[vdW-DF3-opt2] sigma-Ta2Al [P42/mnm]: heat of formation = -0.2 eV/atom; vs experiment: formation enthalpy -34.2 kJ/mol (298 K, Knudsen effusion mass spectrometry)
[BEEF-vdW, with its ensemble's spread] ytterbium dichloride [Pbca]: heat of formation = -2.4 eV/atom; vs experiment: formation enthalpy -800 kJ/mol (298 K)
[MS2] lanthanum copper oxyselenide [P4/nmm]: heat of formation = -2.1 eV/atom
[r2SCAN+rVV10] δ-NbNi₃: heat of formation = -0.3 eV/atom; vs experiment: formation enthalpy -127.2 kJ/mol (powder, calorimetry)
[DFT (LDA)] PrB6 [Pm-3m]: heat of formation = -0.5 eV/atom
[r2SCAN0] hafnium nickel stannide half-Heusler: heat of formation = -0.7 eV/atom
[r2SCAN+D3] NaBaP3O9 [P212121]: heat of formation = -2.7 eV/atom
[DFT-PBEsol] spinel ZFO: heat of formation = -1.3 eV/atom; vs experiment: formation enthalpy -1171.6 kJ/mol (298 K)
[r2SCAN-L] Na₂CdGe₂S₆ [Cc]: heat of formation = -0.8 eV/atom
[DFT-PBEsol] FeB-type lanthanum monosilicide: heat of formation = -0.8 eV/atom; vs experiment: formation enthalpy -130 kJ/mol (298 K)
[vdW-DF2] Ni3V2O8 [Cmce]: heat of formation = -1.9 eV/atom
[r2SCAN+D4] AuI [P42/ncm]: heat of formation = -0.1 eV/atom; vs experiment: formation enthalpy 0.2 kcal/mol (298 K)
[PBE+U] rhodochrosite (manganese(II) carbonate) [R-3c]: heat of formation = -2.0 eV/atom; vs experiment: formation enthalpy -894.1 kJ/mol (rhodochrosite, 298.15 K)
[DFT-r2SCAN] calcite-type FeBO3 [R-3c]: heat of formation = -2.1 eV/atom
[r2SCANh] K₃Cr₂P₃S₁₂ [P2₁/c]: heat of formation = -0.9 eV/atom
[r2SCAN+D3] CrB-type ZrNi: heat of formation = -0.5 eV/atom; vs experiment: formation enthalpy -97.1 kJ/mol, or -0.503 eV/atom (powder, calorimetry)